{"formula": "ScBi₃S₆", "sg": "#148", "xc": "HSE06 hybrid DFT", "theoretical minimum direct band gap [eV]": 2.37}
{"formula": "MoTi₄CN₄", "sg": "#139", "xc": "GGA-PBEsol", "density [g/cc]": 6.22, "signed distance to the hull of all other phases (positive above) [meV atom⁻¹]": 80, "N(EF) [per eV per atom]": 0.39}
{"formula": "SnPt₂Zn₂O₈", "sg": "#58", "xc": "r2SCAN, harmonic", "softest optical mode frequency at the Γ point (r2SCAN, negative for an unstable mode) [cm-1]": 21, "r2SCAN wavenumber of the highest optical mode at Γ excluding the non-analytical term [cm-1]": 742, "softest cell-doubling zone-boundary phonon in r2SCAN (imaginary frequencies given as negative) [cm-1]": 14, "frequency of the leading phonon instability in r²SCAN (negative, 0 if no mode is unstable) [cm-1]": 0, "highest phonon frequency calculated with r2SCAN [cm-1]": 744, "mean vibrational frequency from the r²SCAN functional [cm-1]": 378}
{"formula": "Na2AuBi", "sg": "Cmcm", "case": "temperature: 600, bands: hse06, carriers: electrons, doping: 19", "xc": "r2SCAN's bands fitted to HSE06's (with spin-orbit coupling)", "energy gap Eg of the band structure used, at the HSE06+SOC level [eV]": 0.39}
{"formula": "zinc silicon arsenide", "sg": "#115", "case": "temperature: 300", "xc": "r2SCAN+rVV10", "lattice contribution to the thermal conductivity at 300 K, maximized over direction (Boltzmann equation, r2SCAN functional) [W m-1 K-1]": 32.82, "r2SCAN-BTE orientationally averaged lattice thermal conductivity at 300 K in the isotopically pure limit [W m-1 K-1]": 31.36, "four-phonon scattering fraction for heat-carrying modes at 300 K from the Boltzmann transport equation with r2SCAN [%]": 10.6, "r2SCAN BTE mean free path Λ50 at 50% thermal conductivity accumulation at 300 K [nm]": 179.8, "lattice thermal conductivity along the a axis at 300 K from the Boltzmann transport equation with r2SCAN [W m-1 K-1]": 32.82, "lattice thermal conductivity along the b axis at 300 K (BTE, r2SCAN) [W m-1 K-1]": 32.82, "observed": "ZnSiAs2 (I-42d): thermal conductivity 14 W/(m K) (300 K)"}
{"formula": "FePS3", "sg": "C2/m", "xc": "r2SCAN+rVV10", "spontaneous magnetization [T]": 0.00, "lowest energy among non-FM spin configurations, referenced to FM [meV per magnetic atom]": -17}
{"formula": "3R-copper aluminum oxide", "case": "temperature: 300", "xc": "r2SCAN+U", "four-phonon contribution to the total scattering rate of heat-carrying phonons at 300 K (BTE, r2SCAN+U) [%]": 9.3, "thermal-conductivity-weighted median phonon mean free path Λ50 at 300 K (Boltzmann transport, r2SCAN with Hubbard U) [nm]": 80.1}
{"formula": "PbNb₅Zr₂", "sg": "#123", "xc": "a learned potential, harmonic, on a structure that the potential relaxed and DFT didn't", "MLIP-predicted lowest ω_opt(Γ) (< 0 if imaginary) [cm-1]": 45, "highest Γ-point phonon frequency without LO-TO splitting (machine-learning potential) [cm-1]": 206, "lowest phonon frequency at cell-doubling wavevectors from a machine-learning potential (negative if imaginary) [cm-1]": 14, "MLIP minimum phonon frequency ω_min (negative if imaginary, otherwise 0) [cm-1]": 0, "upper limit of the phonon spectrum predicted by an ML potential [cm-1]": 211, "mean phonon frequency ⟨ω⟩ (MLIP) [cm-1]": 140}
{"formula": "SrSb₂Te₈Se₂", "sg": "#20", "xc": "an independent-particle absorption spectrum (r2SCAN, shifted to HSE06's gap)", "remark": "by direct transitions alone, 0.14 eV above the indirect gap", "E(α = 1 μm⁻¹) [eV]": 1.10}
{"formula": "spinel zinc gallate", "sg": "#227", "xc": "r2SCAN meta-GGA", "enthalpy of formation [eV/atom]": -2.01}
{"formula": "kyanite (Al2SiO5)", "sg": "P-1", "case": "temperature: 600", "xc": "Boltzmann equation in the hybrid HSE06", "directionally averaged HSE06 κL at 600 K [W m-1 K-1]": 10.2, "lattice contribution to the thermal conductivity at 600 K, minimized over direction (Boltzmann equation, HSE06 hybrid functional) [W m-1 K-1]": 9.19, "ratio of κL along the most conductive direction to that along the least conductive at 600 K (Boltzmann transport, HSE06)": 1.28, "average phonon broadening relative to mode frequency at 600 K from the BTE with the HSE06 hybrid functional [%]": 1.96, "proportion of lattice thermal conductivity due to interband phonon tunnelling at 600 K (Boltzmann transport, HSE06) [%]": 14.79}
{"formula": "OsWTa₂", "sg": "#225", "xc": "G₀W₀@r2SCAN", "G0W0 electron lifetime at 2 eV [fs]": 15.3, "G0W0 electron inelastic scattering length at 2 eV [nm]": 7.5, "G0W0 electron inelastic scattering length at 5 eV [nm]": 1.3, "G0W0 hole lifetime at 2 eV [fs]": 14.5, "hole IMFP at 2 eV (G0W0) [nm]": 6.7}
{"formula": "cesium tetragermanate", "sg": "#19", "xc": "r2SCAN0, of the electrons alone, at long wavelengths", "refractive index n": 1.647, "birefringence Δn": 0.006}
{"formula": "Co₄Mn₄GeSi₃", "sg": "#6", "xc": "r2SCAN, with independent particles", "365 nm k value of the film": 2.39, "refractive index n of the film at 365 nm": 2.34}
{"formula": "W₂SnO₈", "sg": "#13", "xc": "DD-r2SCANH with spin-orbit coupling", "Eg^dir − Eg (DD-r2SCANH) [eV]": 0.07}
{"formula": "Sn₂TeSe", "sg": "#4", "case": "temperature: 600, bands: hse06, carriers: electrons, doping: 19", "xc": "AMSET without the carriers' screening of phonons (r2SCAN's bands fitted to HSE06's, with spin-orbit coupling)", "intrinsic electron–polar-phonon scattering rate at 600 K [per ps]": 62.9, "Seebeck coefficient calculated with AMSET at 600 K and an electron concentration of 10¹⁹ cm⁻³ [μV/K]": -337}
{"formula": "calcium orthostannate", "sg": "#26", "xc": "r2SCAN meta-GGA", "magnetic moment per atom [μB per atom]": 0.00}
{"formula": "Ti₂GeO₆", "sg": "#141", "case": "(101) face", "xc": "r2SCAN+rVV10", "surface energy σ [J/m^2]": 1.06}
{"formula": "W₂Se₃S", "sg": "#194", "xc": "r2SCAN+rVV10", "bulk elastic modulus [GPa]": 53}
{"formula": "PdNi₅Co₂", "sg": "#123", "xc": "phonons alone in PBEsol, with the spins held in order, at 300 K", "ρph(300 K) [micro-ohm cm]": 2.31, "phonon-limited electron mean free path at 300 K [nm]": 63.4}
{"formula": "VTi₃B₆", "sg": "#38", "case": "spin-orbit: if heavy", "xc": "r2SCAN meta-GGA", "line resistivity at 8 nm linewidth and 300 K (square cross-section, r2SCAN with any spin-orbit coupling correction) [micro-ohm cm]": 22.1}
{"formula": "Bi₂Pb₃Pd", "sg": "#123", "xc": "r2SCAN with the coupling to phonons", "Sommerfeld constant γ from r2SCAN [mJ/(mol K²)]": 15.82}
{"formula": "MgIn3SnP5", "sg": "C2221", "xc": "DD-r2SCANH with spin-orbit coupling", "Eg^dir − Eg (DD-r2SCANH) [eV]": 0.00}
{"formula": "Zn3BeTe4", "sg": "P-43m", "case": "temperature: 300", "xc": "r2SCAN meta-GGA", "lattice contribution to the thermal conductivity at 300 K, maximized over direction (Boltzmann equation, r2SCAN functional) [W m-1 K-1]": 15.64, "r2SCAN-BTE orientationally averaged lattice thermal conductivity at 300 K in the isotopically pure limit [W m-1 K-1]": 16.52, "four-phonon scattering fraction for heat-carrying modes at 300 K from the Boltzmann transport equation with r2SCAN [%]": 14.4, "r2SCAN BTE mean free path Λ50 at 50% thermal conductivity accumulation at 300 K [nm]": 204.0, "lattice thermal conductivity along the a axis at 300 K from the Boltzmann transport equation with r2SCAN [W m-1 K-1]": 15.64, "lattice thermal conductivity along the b axis at 300 K (BTE, r2SCAN) [W m-1 K-1]": 15.64}
{"formula": "OsHfLuB₂", "sg": "#127", "xc": "r2SCAN meta-GGA", "density [g/cc]": 13.97, "signed distance to the hull of all other phases (positive above) [meV atom⁻¹]": 91, "E_coh per atom [eV/atom]": 6.94, "N(EF) [per eV per atom]": 0.15}
{"formula": "InPtLi₂", "sg": "#216", "xc": "GGA-PBEsol", "density [g/cc]": 8.63, "N(EF) [per eV per atom]": 0.35}
{"formula": "Sc₃Sb₂Te", "sg": "#63", "case": "spin-orbit: if heavy", "xc": "the Boltzmann equation for a metal (on r2SCAN's electron-phonon coupling, with PBEsol's spin-orbit correction)", "ρph(300 K) from r2SCAN with any SOC correction [micro-ohm cm]": 21.40, "r2SCAN electron-phonon resistivity at 300 K in the lowest-resistivity direction, including any SOC correction [micro-ohm cm]": 17.86, "resistivity along the most resistive direction divided by that along the least resistive (r²SCAN, any spin-orbit correction included)": 1.34, "electronic mean free path ℓ at T = 300 K from r²SCAN, with any spin–orbit coupling correction included [nm]": 12.1, "electron Drude lifetime τD at T = 300 K from r2SCAN, with spin–orbit correction if any [fs]": 25.0, "line resistivity at 8 nm linewidth and 300 K (square cross-section, r2SCAN with any spin-orbit coupling correction) [micro-ohm cm]": 39.8}
{"formula": "WAl₂Cl₂", "sg": "#139", "xc": "r2SCAN meta-GGA", "remark": "the magnetic order is undecided", "max. atomic moment [μ_B]": 0.43, "spontaneous magnetization [T]": 0.00, "magnitude of the spin polarization at the Fermi level [%]": 0.00}
{"formula": "Al₃Cs₃OSe₄S", "sg": "#2", "case": "(110) face", "xc": "r2SCAN meta-GGA", "surface energy σ [J/m^2]": 0.14}
{"formula": "ZnInNS", "sg": "R3m", "xc": "HSE06 hybrid DFT", "theoretical minimum direct band gap [eV]": 1.03}
{"formula": "Y₂CaS₃", "sg": "#164", "xc": "r2SCAN, from the optical spectrum", "conduction-electron plasma energy [eV]": 3.51}
{"formula": "Cd₂SbAs", "sg": "#29", "xc": "r2SCAN+rVV10", "enthalpy of formation [eV/atom]": -0.11}